Simulation summary

rhombohedral AlBP2 in R3m, #160, external pressure of 1.5 GPa; optB88-vdW; computed bandgap: 0.7 eV
Cd3Zn2Sn in P4/mmm; BLYP; computed bandgap: 0.0 eV
rhombohedral Rb3AuC4N4 in R3c, #161; evGW@r2SCAN; computed bandgap: 7.6 eV
SnGe in F-43m, at 2 GPa; WC; computed bandgap: 0.0 eV
orthorhombic ordered Si0.5Ge0.5O2 in P2_12_12, #18; AM05; computed bandgap: 3.6 eV
triclinic MgGaAlSeSTe2 in P1, #1, under biaxial strain of +1.5% in the (010) plane, other dimensions fixed; HISS; computed bandgap: 2.9 eV
trigonal silver indium ruthenium hydride AgInRuH6 in P312, #149, at the lattice parameters of KInRuH6; DFT-PBEsol (remark: doubtful: a control may not isolate what it is meant to, or may not be quite as described); computed bandgap: 0.0 eV
orthorhombic calcium tantalum nitride Ca3TaN3 in Cmcm, #63; HSE12s; computed bandgap: 1.2 eV
Ta5NbRh2 in P-4m2; r2SCAN-L; computed bandgap: 0.0 eV
rhombohedral intermetallic TaNb2Au6 in R-3m, #166, external pressure of 6 GPa; OFR2; computed bandgap: 0.0 eV
trigonal titanium tantalum aluminum nitride Ti3TaAl2N2 in P3m1, #156; DFT (LDA); computed bandgap: 0.0 eV
hexagonal hafnium lead carbide Hf2PbC in P6_3/mmc, #194, +0.75% equibiaxial strain in (0001); DFT-PBEsol; computed bandgap: 0.0 eV
trigonal thallium copper sulfide TlCu3S2 in P-3m1, #164; DSH; computed bandgap: 2.4 eV
orthorhombic intermetallic Ti2MnFePt4 in Cmmm, #65; DFT (LDA); computed bandgap: 0.0 eV
Ba2CdTeO6 in R-3, +1.2% biaxial strain in the (0001) plane; TASK; computed bandgap: 2.5 eV; vs measured: unstrained Ba2CdTeO6 (I4/m): band gap = 3.3 eV (powder, diffuse reflectance)
SnGe3Se2STe in Pm; HSEsol; computed bandgap: 0.8 eV